First-principles data

With PBEsol, we obtain for RbCdYBr5Cl in P1, no. 1 a volume of 36.1 A^3/atom.

With BEEF-vdW, we obtain for Pt4Pd3Al in I4/mmm, no. 139 a volume of 15.5 A^3/atom.

With r2SCAN, we obtain for Sc2N in R-3m, no. 166 a volume of 16.0 A^3/atom.

Calculations on Au2AsPS8 in C2, no. 5 with PBEsol yield a volume of 22.9 A^3/atom.

With vdW-DF3-opt1, we obtain for CaCuPtSi2 in I-4m2 (+2.4% biaxial strain in the (001) plane) a volume of 17.0 A^3/atom.

With r2SCAN+SOC, we obtain for Ir4PdAuZn6 in I4/mmm (+2% uniaxial strain along [001]) a volume of 13.9 A^3/atom.

Calculations on Sr2Ge4Sb3As in Cm with PBEsol yield a volume of 26.4 A^3/atom.

With TM, we obtain for B4N2PAs in Pmm2, no. 25 a volume of 9.0 A^3/atom.

With PBEsol, we obtain for Mg2SiTe2Se2 in Fmm2, no. 42 a volume of 29.8 A^3/atom.

With PBEsol, we obtain for BaAlIn3 in I4mm, no. 107 a volume of 27.4 A^3/atom.

With HSE06, we obtain for BaAgSi6 in P4/mmm a volume of 19.5 A^3/atom.

With optB86b-vdW, we obtain for Y2NiPtC in P4/mmm a volume of 17.5 A^3/atom.

With HSE12s, we obtain for Ba2Au4ZnGaIn2 in C222, no. 21 (+1% (001) biaxial strain) a volume of 25.2 A^3/atom.

Calculations on GaAl3N4 in P3m1, no. 156 (+1.5% axial strain in the [0001] direction) with PBEsol yield a volume of 10.8 A^3/atom.

With BEEF-vdW, we obtain for GaNbO4 in C2/m, no. 12 a volume of 12.9 A^3/atom. When GaNbO4 (C2) is measured, the volume is 12.59 Å³/atom (diffraction).

Calculations on Hg6S2Te3Se in P1, no. 1 with HSE06 yield a volume of 31.0 A^3/atom.